Simulation summary

1. Mo2W2Ta (space group I4/mmm): BEEF-vdW density of states N(E) averaged over approximately E_F ± 0.2 eV 0.378 states/eV per atom
2. MnCoSi2 (space group P4/mmm): PBEsol+SOC density of states N(E) averaged over approximately E_F ± 0.4 eV 0.380 states/eV per atom
3. Sr4Ag3AuBi4 (space group Cm): r²SCAN mean bond length at the Au site for 3-fold coordination 2.838 Å, mean bond length at the Ag site for 3-fold coordination 2.828 Å
4. ordered Mg0.5Zn0.5O (space group P3m1), +3% axial strain in the [0001] direction: r²SCAN theoretical lowest direct band-gap energy E_dir 2.239 eV [expt.: Mg0.5Zn0.5O (alloy, P63mc): band gap = 4.5 eV (film)]